Calculated properties

* calcium lanthanum tantalum oxide (Ca₂LaTaO₆) (space group C2/m): r2SCAN+D3(BJ)-ATM E_form -3.38 eV/atom
* FeN (space group I4/mmm): DFT (LDA) mean atomic volume 7.7 Å3/atom [experimental value: FeN (F-43m): volume = 9.99 Å³/atom (diffraction)]
* BaSeO₃ (space group P2₁/m): DFT-r2SCAN polycrystalline shear modulus in the Voigt-Reuss-Hill approximation 26.72 GPa, VRH Young's modulus 68.20 GPa, polycrystalline Poisson's ratio ν (Hill average) 0.276, polycrystalline P-wave velocity 4.146 km/s, transverse elastic wave velocity in the polycrystal 2.306 km/s
* aluminum nickel phosphide (AlNiP) (space group P6̄m2), cell parameters taken from MgNiP: DFT-PBEsol average distance from each atom to its closest neighbor 2.375 Å, average of the 12 shortest interatomic distances from the Al site 2.813 Å
* strontium palladium hydride (SrPdH₆) (space group R3̄m): DFT-r2SCAN (remark: without LO-TO splitting) highest Γ-point phonon frequency 2036 cm-1
* sodium rubidium thallium iodide (NaRb₂TlI₆) (space group R3̄): DFT-PBEsol electron effective mass 0.48 m₀
* scandium aluminum oxide (ScAlO₃) (space group P2₁/m), +3% equibiaxial strain in (100): r2SCAN+D3(BJ)-ATM mean atomic volume 12.1 Å3/atom [experimental value: unstrained ScAlO3 (Pnma): volume = 9.30 Å³/atom (293 K, diffraction)]
* CsH2SI (space group Pmma), on the lattice of RbH2SI: DFT-r2SCAN minimum optical phonon frequency ω_min at the Γ point (imaginary modes negative) -28.09 cm-1, average high-frequency dielectric constant 2.648, directionally averaged long-wavelength refractive index 1.627
* molybdenum tungsten aluminum nitride (MoW₂AlN₄) (space group P3m1): PET-OMat-S (machine-learned potential) minimum optical phonon frequency ω_min at the Γ point (imaginary modes negative) 51.69 cm-1
* intermetallic La₂MgCd (space group P4/mmm): PET-OMat-S (machine-learned potential) E_form -0.23 eV/atom
* intermetallic Ta₄Cu (space group Fmmm): DFT-HSE06 electronic density of states near the Fermi level (within about 0.2 eV) 0.891 states/eV per atom
* Mg₄GeSe₅ (space group I4/m), +0.5% equibiaxial strain in (001): DFT-r2SCAN lattice parameter along the a axis 8.766 Å, unit-cell parameter c 5.495 Å, crystal density 4.442 g cm⁻³, average distance from each atom to its closest neighbor 2.741 Å, shortest Se–X distance (X in the first shell) 2.739 Å, d_max from Se to its first coordination shell 2.819 Å